Computed values

Compound & Symmetry & Theory & Result & experimental value \\
\hline
CaCuLa$_3$Sb$_4$ & R3m, #160 & GGA-PBE & ρ$_{calc}$ 5.89 g/cm³; decomposition energy ΔE$_d$ (compound minus competing phases) 37 meV atom⁻¹; E$_{coh}$ 4.25 eV/atom; Fermi-level density of states 0.15 per eV per atom & - \\
Tm₃NiGe₅ & R32 & GGA-PBE & ρ$_{calc}$ 8.71 g/cm³; decomposition energy ΔE$_d$ (compound minus competing phases) 113 meV atom⁻¹; Fermi-level density of states 0.44 per eV per atom & - \\
Ca$_2$HfN$_4$Zn$_2$ & R$\bar{3}$m, #166 & HSE & calculated band gap 1.94 eV & - \\
Br$_4$SeTi$_2$ & C2/m, #12 & r²SCAN+U+rVV10 & volume 27.0 Å³ per atom & - \\
Zr2Mo3B14 & P-6m2 & r²SCAN & enthalpy of formation -0.50 eV/atom & - \\
CuF$_4$Rb & I4/mcm, #140 & HSE & calculated direct band gap 3.45 eV; ρ$_{calc}$ 4.22 g/cm³ & - \\
arsenolite (As$_2$O$_3$) & - & r²SCAN+rVV10 & net spin moment 0.00 μ_B/atom & - \\
Sr4Ti3O10 & I4/mmm & r²SCAN+rVV10 & ρ$_{calc}$ 5.10 g/cm³; decomposition energy ΔE$_d$ (compound minus competing phases) -1 meV atom⁻¹; E$_{coh}$ 6.49 eV/atom & - \\
Br$_2$NbSe$_2$ & P$\bar{1}$, #2 & r²SCAN+D4 & ρ$_{calc}$ 5.14 g/cm³; decomposition energy ΔE$_d$ (compound minus competing phases) -15 meV atom⁻¹ & - \\
CeRuZn & Pnma, #62 & r²SCAN & volume 18.8 Å³ per atom & - \\
SrZn$_2$ & Fd$\bar{3}$m, #227 & r²SCAN & volume 22.3 Å³ per atom & SrZn2 (Imma): volume 24.28 Å³/atom (diffraction) \\
Cs2NaPbF6 & Fm-3m & r²SCAN+U & maximum on-site magnetic moment 0.17 μB; J$_s$ 0.00 T; E(lowest non-FM order) − E(FM) -2 meV per magnetic atom & - \\